DFT results

| Crystal | Symmetry | Case | lab value | Functional | Calculated E$_{g}$^dir [eV] |
|---|---|---|---|---|---|
| CS2 | P42/mnm | at 1.5 GPa | - | rVV10 | 2.385 |
| C2I4O2Pt2 | C2/c | -0.8% biaxial strain in the (010) plane | - | r2SCAN+SOC | 1.802 |
| alpha-AgGaO2 | R-3m | - | AgGaO2 (Pna21): band gap 2.2 eV (powder) | HSE | 3.422 |
| AsO$_{8}$Sc$_{2}$V | I$\bar{4}$ | +2% strain along [001], no Poisson relaxation | - | DSH | 5.480 |